{"compound": "NaHF2", "space_group": "R-3m, No. 166", "system": "-3.6% uniaxial strain along [0001], other dimensions held", "measured": "unstrained NaHF2 (R-3m): highest zone-centre phonon = 1500 cm⁻¹ (A2u, HF2 asymmetric stretch, broad band, vibrational and neutron spectroscopy)", "method": "GGA-PBEsol", "remark": "without LO-TO splitting", "top optical phonon [cm-1]": 1935}
{"compound": "B1 TiC", "method": "PET-OMat-S (machine-learned potential)", "remark": "without LO-TO splitting", "top optical phonon [cm-1]": 467}
{"compound": "Hf4Ru2BN", "space_group": "P-3m1, No. 164", "method": "MACE-MPA-0 (machine-learned potential)", "energy of formation [eV/atom]": -0.67}
{"compound": "GaAlO3", "space_group": "Cm, No. 8", "system": "+2% biaxial strain in the (100) plane", "method": "GGA-PBE", "volume [Å³/atom]": 10.5}
{"compound": "Co2Pd", "space_group": "P-3m1, No. 164", "method": "LDA (VWN)", "density of states within about 0.2 eV of the Fermi level [states/eV per atom]": 0.868, "mean Fermi velocity [10⁵ m/s]": 3.785, "spin polarisation near the Fermi level [%]": -58.01, "largest spin moment on one atom [μB]": 1.760}
{"compound": "Ag2Ni3", "space_group": "R-3m, No. 166", "method": "MACE-MPA-0 (machine-learned potential)", "energy of formation [eV/atom]": 0.22}
{"compound": "W2TaSi6", "space_group": "C2/m, No. 12", "method": "LAK", "density of states within about 0.2 eV of the Fermi level [states/eV per atom]": 0.231}
{"compound": "ordered In0.5Ga0.5S0.25Se0.75", "space_group": "P3m1, No. 156", "system": "+1% biaxial strain in the (0001) plane", "method": "PET-MAD-S 1.6+D3(BJ) (machine-learned potential)", "remark": "without LO-TO splitting", "top optical phonon [cm-1]": 295}
{"compound": "CdZnSSe", "space_group": "Pmm2", "system": "+1.5% biaxial strain in the (100) plane", "method": "MACE-MPA-0 (machine-learned potential)", "remark": "without LO-TO splitting", "top optical phonon [cm-1]": 245}
{"compound": "Tl2La2Sb2O", "space_group": "Imm2, No. 44", "method": "GGA-PBE", "density [g/cm³]": 7.697, "mean distance to the nearest neighbour [Å]": 2.735, "lattice constant a [Å]": 4.679, "lattice constant b [Å]": 4.972, "lattice constant c [Å]": 17.55, "mean distance from the Tl site to its first shell of neighbours [Å]": 3.443}
{"compound": "paraelectric LiNbO3", "space_group": "R-3c, No. 167", "method": "LDA", "remark": "doubtful", "mean electron mass [m_e]": 0.57}
{"compound": "Ni3AlBi", "space_group": "P-6m2, No. 187", "method": "MACE-MPA-0 (machine-learned potential)", "volume [Å³/atom]": 15.7}
{"compound": "Ta3SbO10", "space_group": "Pmm2, No. 25", "method": "GGA-PBEsol", "lattice constant a [Å]": 3.853, "lattice constant b [Å]": 3.853, "lattice constant c [Å]": 13.03, "density [g/cm³]": 7.080, "mean distance to the nearest neighbour [Å]": 1.933, "shortest distance from O to its first shell of neighbours [Å]": 1.869}
{"compound": "β-Mn2V2O7", "measured": "a = 6.71, b = 8.726, c = 4.97 Å (on the paper's own axes)", "method": "PBE+U", "lattice constant a [Å]": 6.541, "lattice constant b [Å]": 8.980, "lattice constant c [Å]": 5.100, "β of the conventional cell [°]": 102.1}
{"compound": "trigonal Te", "space_group": "P3221, No. 154", "measured": "volume = 33.99 Å³/atom (diffraction)", "method": "vdW-DF", "volume [Å³/atom]": 37.9}
{"compound": "NaFeSe2", "space_group": "C2221, No. 20", "method": "GGA-PBEsol", "density [g/cm³]": 4.121, "mean distance to the nearest neighbour [Å]": 2.457, "lattice constant a [Å]": 8.814, "lattice constant b [Å]": 8.817, "lattice constant c [Å]": 9.822, "mean distance from the Se site to its 2 nearest neighbours [Å]": 2.315}
{"compound": "pyrite-type CdSe2", "space_group": "Pa-3", "method": "GGA-PBEsol", "mean electron mass [m_e]": 0.38}
{"compound": "WNbS4", "space_group": "P-6m2", "method": "GFN1-xTB (tight binding)", "density of states within about 0.2 eV of the Fermi level [states/eV per atom]": 0.739}
{"compound": "PtNi3In4", "space_group": "R3, No. 146", "method": "WC", "theoretical band gap [eV]": 0.00}
{"compound": "Ru8SiGe3", "space_group": "P-6m2", "method": "optB88-vdW", "net moment [μB/atom]": 0.23}
{"compound": "VS2", "system": "sheet, +1.2% biaxial strain in its plane", "method": "PW91", "remark": "doubtful", "density of states within about 0.2 eV of the Fermi level [states/eV per atom]": 0.728, "largest spin moment on one atom [μB]": 0.280}
{"compound": "WNbSSe3", "system": "sheet", "method": "GGA-PBEsol", "mean distance to the nearest neighbour [Å]": 2.479, "height between the outermost atoms [Å]": 3.384, "lattice constant a [Å]": 3.321, "lattice constant b [Å]": 5.759, "mean distance from the Nb site to its 6 nearest neighbours [Å]": 2.548}
{"compound": "rutile-type ZrO2", "measured": "ZrO2 (monoclinic, P21/c): shear modulus = 96.3 GPa (polycrystal, 298 K); ZrO2 (phase not stated): Young's modulus = 210 GPa (ceramic)", "method": "GGA-PBEsol", "shear modulus (Hill average) [GPa]": 94.74, "Young's modulus (Hill average) [GPa]": 247.2, "elastic constant C11 [GPa]": 254.5, "elastic constant C12 [GPa]": 183.1, "elastic constant C13 [GPa]": 150.0}
{"compound": "CoNiSi4", "space_group": "P4/mmm", "system": "-3.6% biaxial strain in the (001) plane, other dimensions held", "method": "MACE-MPA-0 (machine-learned potential)", "energy relative to the unstrained cell [meV/atom]": 50.56, "mean in-plane stress, positive in tension [GPa]": -18.71}